Calculated properties

DFT-PBEsol gives La3RhZn3Sn2 in No. 189 a volume of 23.1 Å3/atom.
DFT-r2SCAN gives La5As4Sb in No. 139 (ε_biax = +0.75% in the (001) plane) a volume of 31.3 Å3/atom.
DFT-r2SCAN predicts that RuPd3Ge2Si2 in No. 99 has a volume of 14.6 Å3/atom.
DFT-PBEsol predicts that Ca2Pt2In in No. 15 (ε_biax = +1% in the (100) plane) has a volume of 22.3 Å3/atom.
DFT-r2SCAN gives Mg2CdHgTe4 in No. 82 (ε_biax = -3% in the (001) plane) a volume of 33.7 Å3/atom.
DFT-PBEsol gives TiAuB in P-3m1 a volume of 12.7 Å3/atom.
DFT-PBEsol predicts that aluminium tetraoxycarbide in No. 36 (-0.5% strain applied along the [100] axis) has a volume of 12.5 Å3/atom. Experiment gives unstrained Al4CO4 (Cmc21) a volume of 12.46 Å³/atom (diffraction).
DFT-HSE06 predicts that MgPd5Ag2 in I4/mmm has a volume of 15.7 Å3/atom.